Calculated properties

We ran SCAN on calcite-type vanadium(III) borate (+1% biaxial strain parallel to (0001), zero out-of-plane strain) and found that its net spin moment is 0.40 μB/atom. In the lab, unstrained VBO3 (R-3c) shows a saturation moment per atom of 0.362 μB (single crystal, static magnetisation).
We ran PBEsol on 2H-gallium monoarsenide (keeping the AlAs lattice) and found that its G_Hill is 41.97 GPa, its Young's modulus E in the Hill approximation is 103.7 GPa, its second-order elastic constant C11 is 127.8 GPa, its second-order elastic constant C12 is 42.03 GPa and its second-order elastic constant C13 is 25.56 GPa. In experiments on unstrained GaAs (F-43m), the Young's modulus is 117 GPa. In experiments on unstrained GaAs (zincblende, F-43m), the shear modulus is 48.8 GPa (isotropic polycrystal average).
When ordered In0.75Al0.25N (R3m, rhombohedral) is calculated with PET-OMat-S (machine-learned potential), the cell volume per atom is 14.7 Å^3/atom.
When PbFe2F8 (I422, tetragonal) is calculated with PBE+U, the formation energy is -2.49 eV/atom.